Calculated properties

With PBE, we obtain for MgCu4Sn in F-43m (at 16 GPa) (remark: doubtful) a DOS within ~0.2 eV of E_F of 0.138 states/eV per atom.
With PBE, we obtain for Ir3 Mo1 in Pm3̄m, No. 221 a DOS within ~0.2 eV of E_F of 0.821 states/eV per atom and a mean magnitude of the group velocity on the Fermi surface of 4.499 10⁵ m/s.
Calculations on S4 Sn1 V1 in P3̄m1, No. 164 with PBE+D3(BJ) (remark: doubtful) yield a DOS within ~0.2 eV of E_F of 0.292 states/eV per atom and a degree of spin polarisation around E_F of 90.85 %.
With PBEsol, we obtain for Al1 Co1 Cu1 in Imma, No. 74 (under 4 GPa pressure) a DOS within ~0.2 eV of E_F of 0.596 states/eV per atom, a degree of spin polarisation around E_F of -29.37 % and a maximum local spin moment of 0.989 μB.
With PBEsol, we obtain for Nb1 O4 V1 in Cmmm, No. 65 (under 4 GPa pressure) a DOS within ~0.2 eV of E_F of 0.555 states/eV per atom, a degree of spin polarisation around E_F of 82.22 % and a maximum local spin moment of 1.456 μB.
With r2SCAN, we obtain for ordered Mg₀.₅Zn₀.₅S₀.₅Se₀.₅ in P4/mmm, No. 123 (remark: doubtful) a DOS within ~0.2 eV of E_F of 0.053 states/eV per atom.
Calculations on Cu2 Ni1 Sn1 in Amm2, No. 38 (-1% biaxial strain parallel to (001)) with WC yield a DOS within ~0.2 eV of E_F of 0.442 states/eV per atom.
Calculations on a 2D form of Ge2 P2 Te1 (-1.2% in-plane biaxial strain) with PW91 yield a DOS within ~0.2 eV of E_F of 0.373 states/eV per atom, a ΔE vs. the undeformed cell of 3.325 meV per atom and an avg. in-plane σ_2D (tension > 0) of -2.013 N/m.
With PBEsol, we obtain for Co3 Ir1 in P4/mmm, No. 123 (lattice fixed to that of Co₃Cu) a DOS within ~0.2 eV of E_F of 1.316 states/eV per atom, a mean magnitude of the group velocity on the Fermi surface of 3.059 10⁵ m/s, a degree of spin polarisation around E_F of -17.04 %, a maximum local spin moment of 1.559 μB, a direction-averaged Drude plasma frequency of 6.705 eV and a Drude plasma frequency for light polarized in the basal plane of 7.019 eV.
Calculations on N4 Nb1 Ta2 V1 in P3m1, No. 156 with r2SCAN yield a DOS within ~0.2 eV of E_F of 0.317 states/eV per atom.
Calculations on rock-salt ZrN in Fm-3m with PBEsol yield a DOS within ~0.2 eV of E_F of 0.329 states/eV per atom and a mean magnitude of the group velocity on the Fermi surface of 10.28 10⁵ m/s.
With PBE+D3(BJ), we obtain for β-TiBr₃ (+2.4% biaxial strain parallel to (0001)) (remark: doubtful) a DOS within ~0.2 eV of E_F of 0.638 states/eV per atom and a degree of spin polarisation around E_F of 64.53 %.
Calculations on Ge2 Mn1 Nb1 in P2₁, No. 4 with r2SCAN yield a DOS within ~0.2 eV of E_F of 0.517 states/eV per atom, a degree of spin polarisation around E_F of -0.43 % and a maximum local spin moment of 3.073 μB.
Calculations on C1 Nb1 Sn1 Ti1 in P3m1, No. 156 (under 0.5 GPa pressure) with r²SCAN+rVV10 (remark: doubtful) yield a DOS within ~0.2 eV of E_F of 0.670 states/eV per atom.
With PBE, we obtain for B2 NiAl in Pm3̄m, No. 221 a DOS within ~0.2 eV of E_F of 0.428 states/eV per atom and a mean magnitude of the group velocity on the Fermi surface of 7.175 10⁵ m/s.
With LDA, we obtain for Dy1 Y1 in P6̄m2, No. 187 a DOS within ~0.2 eV of E_F of 5.871 states/eV per atom, a mean magnitude of the group velocity on the Fermi surface of 0.775 10⁵ m/s, a degree of spin polarisation around E_F of -73.37 % and a maximum local spin moment of 4.603 μB.
Calculations on Co1 Ta2 in I4/mcm, No. 140 with rSCAN yield a DOS within ~0.2 eV of E_F of 0.845 states/eV per atom.
Calculations on β-Ti (under 6 GPa pressure) with r2SCAN yield a DOS within ~0.2 eV of E_F of 2.047 states/eV per atom and a mean magnitude of the group velocity on the Fermi surface of 3.212 10⁵ m/s.
With PBEsol, we obtain for Nb2 Ru3 Ta1 in P4/mmm, No. 123 a DOS within ~0.2 eV of E_F of 1.026 states/eV per atom.
With GFN1-xTB (tight binding), we obtain for a 2D form of Mo1 Nb1 S3 Se1 (uniaxially strained by +0.75% along a shortest lattice vector) a DOS within ~0.2 eV of E_F of 0.826 states/eV per atom, a ΔE vs. the undeformed cell of 0.439 meV per atom and a σ_2D (uniaxial, tensile positive) of 0.475 N/m.
Calculations on Co6 Ta1 Ti1 in P4/mmm, No. 123 (+3% biaxial strain parallel to (100)) with PBE yield a DOS within ~0.2 eV of E_F of 1.080 states/eV per atom, a degree of spin polarisation around E_F of -71.80 %, a maximum local spin moment of 1.118 μB, a ΔE vs. the undeformed cell of 14.29 meV per atom and an average in-plane stress (tensile positive) of 6.273 GPa.
With LDA, we obtain for Se6 Sn1 Ta1 Zr1 in P3m1, No. 156 (+1% axial strain in the [112̄0] direction) a DOS within ~0.2 eV of E_F of 0.306 states/eV per atom.
Calculations on a 2D form of Hf1 Se4 Ta1 (-2% in-plane biaxial strain) with PBE yield a DOS within ~0.2 eV of E_F of 0.349 states/eV per atom, a ΔE vs. the undeformed cell of 9.838 meV per atom and an avg. in-plane σ_2D (tension > 0) of -1.971 N/m.
With PBEsol, we obtain for Cu1 Ni2 Ti1 in Fm3̄m, No. 225 a DOS within ~0.2 eV of E_F of 0.918 states/eV per atom and a mean magnitude of the group velocity on the Fermi surface of 3.325 10⁵ m/s.
With optB88-vdW, we obtain for Al2 O6 Sn1 Sr1 in P4/mmm, No. 123 a DOS within ~0.2 eV of E_F of 0.242 states/eV per atom.
Calculations on SiSn in P-3m1 with PBEsol yield a DOS within ~0.2 eV of E_F of 0.295 states/eV per atom.
With PW91, we obtain for Co1 Cu1 Pt1 in P6₃/mmc, No. 194 (lattice fixed to that of CoCuIn) a DOS within ~0.2 eV of E_F of 1.335 states/eV per atom, a degree of spin polarisation around E_F of -72.41 % and a maximum local spin moment of 1.991 μB.
Calculations on SrZrPt2Bi2 in R3m (+0.75% biaxial strain in the (0001) plane) with PBE yield a DOS within ~0.2 eV of E_F of 0.162 states/eV per atom, a ΔE vs. the undeformed cell of 0.930 meV per atom and an average in-plane stress (tensile positive) of 0.946 GPa.
With LDA, we obtain for a 2D form of Bi3 P4 (lattice fixed to that of Bi₃Se₄) a DOS within ~0.2 eV of E_F of 0.845 states/eV per atom.
With optB88-vdW, we obtain for TaAs in Fm-3m a DOS within ~0.2 eV of E_F of 0.845 states/eV per atom, a Voigt–Reuss–Hill shear modulus of 46.69 GPa, a Hill-averaged Young's modulus of 127.0 GPa, an energy difference ΔE with respect to the I41md phase of 534.7 meV per atom and a Poisson's ratio (Voigt–Reuss–Hill average) of 0.360.
In the lab, unstrained NiFe (alloy, Fm-3m) shows an ordered moment of 2.6 μB (for Fe, neutron diffuse scattering). With r2SCAN, we obtain for NiFe in R-3m (+1.5% biaxial strain in the (0001) plane) a DOS within ~0.2 eV of E_F of 0.912 states/eV per atom, a mean magnitude of the group velocity on the Fermi surface of 3.641 10⁵ m/s, a degree of spin polarisation around E_F of -71.03 % and a maximum local spin moment of 2.867 μB.
Calculations on Fe4 Ni2 Pt1 in R3̄m, No. 166 with WC yield a DOS within ~0.2 eV of E_F of 1.102 states/eV per atom, a degree of spin polarisation around E_F of -71.46 % and a maximum local spin moment of 2.795 μB.